Calculated properties

## CdPbF₄ (No. 141)
hybrid DFT (HSE06) results
theoretical band gap: 5.31 eV

## chalcopyrite copper gallium diselenide
DFT (r2SCAN) results
volume: 21.8 Å³ per atom
observed: volume = 21.76 Å³/atom (293 K, diffraction)

## ZrHfI₆ (No. 157)
hybrid DFT (HSE06) results
magnetic moment: 0.00 μB per atom

## Ca(H₂SO₄)(SO₄)·H₂O (No. 2)
r2SCAN+rVV10 results
formation energy: -1.65 eV per atom